Simulation summary

In experiments on O3W (P4/nmm), the volume is 13.83 Å³/atom (diffraction). Within r²SCAN, O3W [P21/c, No. 14] is found to have a volume per atom of 13.3 Å3/atom.
CuGa3Mg3 [C2/m, No. 12] was studied in r²SCAN, where its volume per atom equals 18.2 Å3/atom.
Within r²SCAN, NiPd2Te2 [Ibam, No. 72] is found to have a volume per atom of 18.7 Å3/atom.
Within r2SCANh, Bi2MgO6Ti [R3, No. 146] is found to have a volume per atom of 12.5 Å3/atom.
Fe6Si2B [P-62m] was studied in r²SCAN, where its volume per atom equals 10.7 Å3/atom.
Cd2GeSe4 [I-4, No. 82] was studied in r2SCAN+rVV10, where its volume per atom equals 26.4 Å3/atom.
Within r2SCAN+rVV10, AlKTe2 [I4/mcm, No. 140] is found to have a volume per atom of 31.7 Å3/atom.
Ca4O19Ru6 [I23, No. 197] (no spin) was studied in r²SCAN, where its volume per atom equals 12.6 Å3/atom.
Within r²SCAN, GeSc6Se5 [C2/m, No. 12] is found to have a volume per atom of 20.6 Å3/atom.
N5OTi6 [C2/m, No. 12] was studied in r²SCAN, where its volume per atom equals 9.6 Å3/atom.
In experiments on GaLaO3 (Pnma), the volume is 11.74 Å³/atom (diffraction). Within r²SCAN, orthorhombic GaLaO3 is found to have a volume per atom of 11.9 Å3/atom.
Within r2SCAN+rVV10, AgAsIn2Se2 [I-4m2, No. 119] is found to have a volume per atom of 27.8 Å3/atom.
Within r2SCAN+U, Ba2Cr2CuF14 [C2/c, No. 15] is found to have a volume per atom of 14.1 Å3/atom.
InSe3Si [P-31m, No. 162] was studied in r2SCAN+rVV10, where its volume per atom equals 25.0 Å3/atom.
Pb4S6Si [Cc, No. 9] was studied in r2SCAN+rVV10, where its volume per atom equals 26.4 Å3/atom.
O4Pb2Ti [P42/mbc, No. 135] was studied in r²SCAN, where its volume per atom equals 16.2 Å3/atom.
Cu2CdCl4 [I-42m] was studied in HSE, where its volume per atom equals 24.8 Å3/atom.
Within r2SCAN+D4, YSbS3 [P21/m] is found to have a volume per atom of 24.8 Å3/atom.
Within r²SCAN, Hf6N2O [P-31m, No. 162] is found to have a volume per atom of 15.3 Å3/atom.
As measured, O4SrTe (Pbcn) has a volume of 15.40 Å³/atom (295 K, diffraction). O4SrTe [Pbcn, No. 60] was studied in r2SCAN+rVV10, where its volume per atom equals 15.2 Å3/atom.
Ga3GdRu [Pm-3m, No. 221] was studied in r2SCAN+rVV10, where its volume per atom equals 17.4 Å3/atom.
Within r²SCAN, HgMgS4Zn2 [I-42m, No. 121] is found to have a volume per atom of 21.8 Å3/atom.
Fe4Ni5 [I4/mmm] was studied in r²SCAN, where its volume per atom equals 11.2 Å3/atom.
Within r²SCAN, GeNbSc [P4/nmm, No. 129] (no spin) is found to have a volume per atom of 19.0 Å3/atom.